DFT results

body-centered cubic potassium / DFT (PBE) / lattice parameter along the a axis 5.241 Å / ρ_calc 0.902 g/cm³ / mean nearest-neighbour distance 4.539 Å / smallest interatomic separation 4.539 Å [experimental value: a = 5.225 Å (bcc, low temperature, samples possibly strained), density 0.86 g/cm³ (cubic, 293 K)]
MoGeC2 (space group P3m1), (11-20) surface, 8.0 Å film / DFT (PBE) (remark: doubtful: it includes the strain energy of another functional's geometry) / specific surface energy 1.82 J/m²
SnPtSSe₃, atomically thin sheet / DFT (r2SCAN) / mixing energy relative to isostructural Pt₂SSe₃ and Sn₂SSe₃ sheets -5.348 meV per atom
ordered Ga₀.₅Al₀.₅N (112̄0) surface (space group R3m, rhombohedral), slab thickness = 4.7 Å / DFT-LDA (remark: doubtful: it includes the strain energy of another functional's geometry) / specific surface energy 2.52 J/m²
Y3InO6 (space group Pc) / DFT (r2SCAN) / calculated band gap 4.32 eV [experimental value: Y1.5In0.5O3 (alloy, Ia-3): band gap 4.7 eV (film, UV-vis transmission)]
FeNiB2, (010) film, about 7 Å thick (on the ordered crystal's own axes), with Pd for the outermost Fe / PBE+rVV10L / net magnetization 0.08 Bohr magnetons per atom
VMnB₈ (space group P2/m, monoclinic) / DFT (PBE) / mean atomic volume 7.5 Å³ per atom
WMo3S8 (space group P-6m2), neutral W interstitial, 48-atom cell, from the pure elements / DFT (r2SCAN) (remark: doubtful: it includes the strain energy of another functional's geometry) / formation enthalpy 5.60 eV
Mo2S3Se (space group C2/m) / PBE+D3(BJ) / lattice parameter along the a axis 25.09 Å / lattice constant b 3.180 Å / cell length c 5.502 Å / ρ_calc 5.681 g/cm³ / mean nearest-neighbour distance 2.417 Å / lattice angle β of the conventional cell 102.2 deg
CsCl (space group Pm-3m), (110) surface, 16.8 Å film / HSE06@PBE / calculated smallest direct gap 5.743 eV [experimental value: bulk CsCl (Pm-3m): band gap 8.3 eV]
KSbO₂ (001) surface (space group C2/c, monoclinic), slab thickness = 4.6 Å / hybrid DFT (HSE06) / IP 5.26 eV
ZrTiS2Se2 (space group P-3m1) / PBE+D3(BJ) / lattice parameter along the a axis 3.545 Å / cell length c 11.54 Å
AuAg (space group R-3m), (10-10) surface, 5.9 Å film / DFT (PBE) / work function Φ 4.75 eV
PtAu (112̄0) surface (space group P6̄m2, hexagonal), slab thickness = 9.7 Å / r2SCAN+rVV10 (remark: doubtful) / DOS within ~0.2 eV of E_F 0.604 states/eV per atom
TiTaC₂ (112̄0) surface (space group R3̄m, rhombohedral), slab thickness = 6.2 Å / PET-OMat-S (machine-learned potential) / specific surface energy 3.26 J/m²
MnReGe₂ (space group P2₁, monoclinic) / DFT (PBEsol) / lattice parameter along the a axis 4.808 Å / lattice constant b 4.762 Å / cell length c 4.809 Å / ρ_calc 11.65 g/cm³ / mean nearest-neighbour distance 2.413 Å / lattice angle β of the conventional cell 90.63 deg
Pb₂SnSe₂Te (110) surface (space group I4/mmm, tetragonal), slab thickness = 9.2 Å / DFT (PBE) / calculated smallest direct gap 0.261 eV
CoAu (110) surface (space group P4/mmm, tetragonal), slab thickness = 5.9 Å / EAM (force field) / specific surface energy 1.41 J/m²
SnSi₂CGe₂ (010) surface (space group Cm, monoclinic), slab thickness = 5.5 Å / DFT (r2SCAN) / DOS within ~0.2 eV of E_F 0.282 states/eV per atom
B1 strontium telluride / GW (G0W0 from PBE) / calculated band gap 2.67 eV [experimental value: smallest direct gap 3.6 eV (optical spectroscopy)]
chalcopyrite MgSiAs2 (space group I-42d), Ge substituting for As, 1 in 16 / TPSS / total magnetization of the cell 1.001 μB / maximum local spin moment 0.276 μB
TaVTi₂O₈ (space group Immm, orthorhombic) / DFT (PBEsol) / DOS within ~0.4 eV of E_F 0.343 states/eV per atom / spin polarization ratio near the Fermi energy 82.85 % / maximum local spin moment 1.540 μB
Nb6CN2 (space group P-3m1), neutral C vacancy, 36-atom cell, from the pure elements / MACE-MPA-0 (machine-learned potential) / formation enthalpy 2.26 eV
wurtzite magnesium telluride (101̄0) surface, slab thickness = 11.9 Å / DFT (r2SCAN) / E_vac − E_CBM 3.04 eV
defect stannite zinc indium selenide (space group I4̄2m, tetragonal) / HSE06@PBE / calculated smallest direct gap 1.583 eV [experimental value: ZnIn2Se4 (I-42m): band gap 1.82 eV (film, 293 K, optical absorption)]
InGaN2 (space group Pmn21), (100) surface, 5.1 Å film / DFT (PBE) / calculated smallest direct gap 0.540 eV [experimental value: In0.5Ga0.5N (alloy, wurtzite, P63mc): band gap 1.75 eV (film, 295 K, optical absorption)]
In2Hf2O7 (space group C2/m), (010) surface, 13.5 Å film / DFT (PBEsol) / calculated smallest direct gap 2.741 eV
PdGa5 (space group I4/mcm), neutral Ga vacancy (10-fold site), 48-atom cell / DFT (r2SCAN) / mean outward NN displacement Δr around the defect -0.127 Å / maximum atomic displacement in the host lattice 0.176 Å
WC-type ZrS (space group P-6m2) / DFT (PBE) / formation energy -1.68 eV/atom
alpha-aluminum (111) surface, slab thickness = 14.0 Å / MACE-MPA-0 (machine-learned potential) / specific surface energy 0.78 J/m² [experimental value: Al (Fm-3m): mean surface energy 1.1 J/m² (300 K, approximate)]
ordered Mg₀.₂₅Zn₀.₇₅O (space group P4̄3m, cubic) / PBE0@PBE / calculated band gap 3.73 eV [experimental value: Mg0.25Zn0.75O (alloy, P63mc): band gap 3.83 eV (film, optical absorption)]
CuIn4 (space group Ccce), (110) surface, 5.4 Å film / DFT (r2SCAN) / DOS within ~0.2 eV of E_F 0.488 states/eV per atom